Computed values

Crystal  Space group  System  experiment  Functional  Remark  Result
CdO₆Pb₅  -  nanosheet, lattice fixed to that of CdSn₅O₆  -  GGA-PBE  doubtful  CBM depth below vacuum 2.6 eV
zincblende magnesium sulfide  -  -  MgS (Fm-3m): highest zone-centre phonon 240 cm⁻¹ (infrared spectroscopy)  SCAN  without LO-TO splitting  highest optical phonon frequency at Γ 338 1/cm
CoMnO3  R-3  +1.6% biaxial strain in the (0001) plane  -  MACE-MPA-0 (machine-learned potential)  not the ground state  strain energy E_s 4.882 meV/atom; direction-averaged in-plane stress σ_ip (positive for tension) 4.639 GPa
Br₃CsHg  Pm3̄m, No. 221  -3% axial strain in the [111] direction  unstrained Br3CsHg (perovskite, Pm-3m): a = 5.77 Å  r²SCAN  -  unit cell dimension a 5.595 Å; calculated density 5.439 g cm⁻³; mean NN distance 3.019 Å; shortest bond length from Hg to its first coordination sphere 2.798 Å; longest Hg–X distance (X = first-shell neighbor) 2.798 Å; strain averaged over the two transverse directions 1.094 %
Mg2GeSiO6  R3  -  -  rigid-ion Morse (force field)  -  polycrystalline shear modulus in the Voigt-Reuss-Hill approximation 88.36 GPa; aggregate Young's modulus Y (VRH) 230.2 GPa; elastic modulus C11 382.3 GPa; elastic modulus C12 158.6 GPa; elastic modulus C13 88.75 GPa; elastic modulus C33 327.3 GPa
Co₃PtSi₂Sn₂  Pm, No. 6  -  -  MS2  -  D(E) averaged from about 0.2 eV below to about 0.2 eV above E_F 0.518 states/eV per atom
AlGa₂P₃  P3m1, No. 156  -1% (112̄0) biaxial strain  -  GFN1-xTB (tight binding)  -  strain energy E_s 1.940 meV/atom; direction-averaged in-plane stress σ_ip (positive for tension) -1.425 GPa
antimony telluride  -  nanosheet, biaxial strain ε_∥ = -1.5%  -  GGA-PBE  -  CBM depth below vacuum 4.1 eV
GaInO₃  R3c, No. 161  (112̄0) in-plane biaxial strain of +1.6%, no out-of-plane cell relaxation  unstrained GaInO3 (β-Ga2O3 type, C2/m): band gap 3.3 eV (approximate)  HSE06@PBE  -  calculated smallest valence-to-conduction band gap at the same k-point 3.076 eV
CdN₂Si  P3m1, No. 156  lattice fixed to that of ZnSiN₂  -  PBE+D3(BJ)  -  calculated smallest valence-to-conduction band gap at the same k-point 0.293 eV
ordered Mg₀.₅Zn₀.₅O  R3̄m, No. 166  -  -  GGA-PBEsol  -  incompressibility 173 GPa
rocksalt potassium bromide  Fm3̄m, No. 225  P = 1 GPa  KBr (Fm-3m) at ambient pressure: band gap 7.4 eV  HSE  -  calculated electronic band gap 5.6 eV
antimony selenide  Pnma, No. 62  +2.25% (100) biaxial strain  -  PBE+D3(BJ)  -  longest Sb–X distance (X = first-shell neighbor) 3.190 Å; strain along the (100) plane normal -1.894 %
ordered Ga₀.₇₅Al₀.₂₅P₀.₇₅Sb₀.₂₅  P3m1, No. 156  -  -  GGA-PBEsol  -  average volume per atom 22 Å³/atom
zinc germanium nitride  P3m1, No. 156  -  -  PET-MAD-S 1.6+D3(BJ) (machine-learned potential)  -  formation energy from the elements -0.2 eV per atom
ordered Mg₀.₇₅Zn₀.₂₅S₀.₅Se₀.₅  I4/mmm, No. 139  +1.5% axial strain in the [100] direction  -  GGA-PBE  -  strain energy E_s 1.277 meV/atom; σ_uniaxial (tensile > 0) 1.452 GPa
LaO₂SeTi  P4/mmm, No. 123  lattice fixed to that of LaTiO₂S  -  GGA-PBEsol  -  D(E) averaged from about 0.2 eV below to about 0.2 eV above E_F 0.352 states/eV per atom
ordered Cs₀.₅Rb₀.₅Fe₂As₂  Cmmm, No. 65  -3.6% (100) biaxial strain  -  PET-OMat-S (machine-learned potential)  -  strain energy E_s 15.16 meV/atom; direction-averaged in-plane stress σ_ip (positive for tension) -3.380 GPa
Ba₂LuMn₃O₇  Pmmm, No. 47  -  -  PBE+U  -  average volume per atom 14 Å³/atom
Ag₂BrCl₄Li₃  R3m, No. 160  -  -  GGA-PBE  -  m_h* (harmonic average over directions) 1.594 m₀
Ca2ZnN2  I4/mmm  +0.8% biaxial strain in the (001) plane  -  GLLB-SC  -  m_h* (harmonic average over directions) 0.957 m₀
Ni2Bi3O7  Cmc21  -  -  PBE+U  -  maximum local spin moment 1.750 μB
CSiSnTa  P3m1, No. 156  -  -  GGA-PBE  -  formation energy from the elements 0.6 eV per atom
Al₂O₃STl₂  R3̄m, No. 166  -  -  GGA-PBE  -  m_h* (harmonic average over directions) 0.944 m₀